| Crystal | Symmetry | Case | Functional | Result | experiment |
|---|---|---|---|---|---|
| Bi1 In1 O6 Sr2 | P2₁/c | - | r2SCAN+rVV10 | net magnetic moment μ 0.00 Bohr magnetons per atom | - |
| Ba2 Pt1 Se1 | P6₃/mmc | point defect V(Se)× | r2SCAN+rVV10 | ΔM_tot per vacancy 0.81 μB | - |
| PbLa2TeO8 | P-1 | - | r2SCAN meta-GGA | rigidity modulus 53 GPa; Young's modulus (Y) 141 GPa | - |
| Bi1 Pd1 Rh1 Zn1 | Cmcm | - | DFT (PBEsol) | net magnetic moment μ 0.00 Bohr magnetons per atom | - |
| Lu1 N3 O2 P2 | P2₁/c | - | HSE06 hybrid DFT | theoretical bandgap 4.83 eV | - |
| L12 LuAl₃ | - | - | r2SCAN, from the Fermi surface | mean intraband plasma frequency 6.31 eV | - |
| LaCoO3 | P21/m | - | r2SCAN meta-GGA | bulk modulus K 157 GPa | LaCoO3 (R-3c): bulk modulus = 135 GPa (powder, 290 K, neutron diffraction to 6 GPa) |
| Al1 Ga1 Li1 N1 O2 | Cmc2₁ | - | HSE06 hybrid DFT | V/N 10.5 Å³/atom | - |
| Au6 Ni1 Zn1 | Fm3̄m | - | r2SCAN meta-GGA | bulk modulus K 155 GPa | - |
| (101) Ir1 La3 O7 surface | Cmcm | - | the study of adsorption in HSE06 (starting from r2SCAN's structures) | HSE06 adsorption energy of CO -2.00 eV | - |
| (102) B2 Be1 Ge1 N4 surface | I4̄ | - | r2SCAN meta-GGA | surface formation energy 2.34 J m-2 | - |
| Bi3 In1 Te6 | R3m | - | r2SCAN+rVV10 | V/N 34.2 Å³/atom | - |